DFT results

When a sheet of Sb2SSeTe is calculated with HSEsol, the IP is 5.41 eV. We ran vdW-DF on the (010) surface of monoclinic potassium calcium tin sulfide (K2CaSn2S4) [C2/m] (d_slab = 6.0 Å) and found that its IP is 4.05 eV. We ran LDA on a two-dimensional (2D) nanosheet of monoclinic cadmium manganese bromide (CdMn2Br6) [C2/m] (1-layer-thick film) and found that its IP is 6.07 eV. We ran HSE06 on the (100) surface of tetragonal FeCuCa2O3Se [P4/nmm] (d_slab = 9.5 Å) and found that its IP is 3.41 eV. When the (010) surface of CuBSe2 [Pna21] (11.0 Å film) is calculated with HLE16, the IP is 6.71 eV. We ran HSE06 on a two-dimensional (2D) nanosheet of Pt3Hf2S7Se3 (remark: doubtful) and found that its IP is 6.01 eV. When the (100) surface of orthorhombic potassium copper niobium sulfide (K2CuNbS4) [Fddd] (d_slab = 5.5 Å) is calculated with r2SCAN, the IP is 4.15 eV. When the (010) surface of monoclinic AlGaPSb [Cm] (d_slab = 8.2 Å) is calculated with r2SCAN, the IP is 5.10 eV. When the (100) surface of BeCdSn2As4 [I-4] (11.6 Å film) is calculated with HSE06, the IP is 5.04 eV. When the (010) surface of monoclinic copper mercury oxide (CuHgO2) [C2/m] (d_slab = 6.0 Å) is calculated with PBEsol, the IP is 5.33 eV. When the (010) surface of orthorhombic magnesium cadmium selenide (MgCd2Se3) [Imm2] (d_slab = 6.4 Å) is calculated with PBEsol+D3(BJ), the IP is 5.97 eV. We ran PBEsol on the (010) surface of orthorhombic Ga2CuAsSe2 [Cmc21] (d_slab = 3.4 Å) and found that its IP is 5.10 eV. When the (110) surface of cubic SnSSe [F-43m] (d_slab = 9.4 Å) is calculated with mTASK, the IP is 5.83 eV. We ran rev-vdW-DF2 on a two-dimensional (2D) nanosheet of monoclinic magnesium cadmium iodide (MgCdI4) [P2/m] (2 ML) and found that its IP is 6.44 eV. When a two-dimensional (2D) nanosheet of rhombohedral strontium magnesium bismuth iodide (SrMgBiI) [R-3m] (2 ML) is calculated with LDA, the IP is 5.14 eV. When the (001) surface of α-PbCl2-type manganese(II) fluoride (d_slab = 3.4 Å) is calculated with vdW-DF2 (remark: not the ground state), the IP is 5.95 eV. When the (10-11) surface of rhombohedral STO (SrTiO3) [R-3] (d_slab = 17.8 Å) is calculated with PBEsol, the IP is 4.57 eV. Experimentally, SrTiO3 (cubic perovskite, Pm-3m) has an ionisation energy of 7.5 eV ((001) face, photoelectron spectroscopy). We ran HSE06 on a thin film exposing the (001) face of magnesium ruthenium oxide (MgRuO4) (roughly 10 angstroms thick, using the ordered phase's crystallographic axes, outermost oxygen atoms replaced by sulfur) (remark: doubtful) and found that its IP is 6.31 eV. When the (100) surface of MgZn2Se2Te [Imm2] (8.3 Å film) is calculated with HLE17, the IP is 7.17 eV. When the (100) surface of tetragonal BaLi2SiTe4 [I-42m] (d_slab = 15.0 Å) is calculated with PBEsol, the IP is 5.40 eV. We ran TASK on a two-dimensional (2D) nanosheet of monoclinic Zr3S3Se2Te [Cm] (1-layer-thick film) (remark: doubtful) and found that its IP is 5.39 eV. We ran LDA on the (100) surface of Zr2TiGeO8 [Imm2] (9.9 Å film) and found that its IP is 7.22 eV. When the (010) surface of LaNbO4 [Cmc21] (14.6 Å film) is calculated with r2SCAN, the IP is 6.52 eV. When the (001) surface of triclinic Ba2PN3 [P-1] (d_slab = 6.3 Å) is calculated with LDA, the IP is 0.83 eV.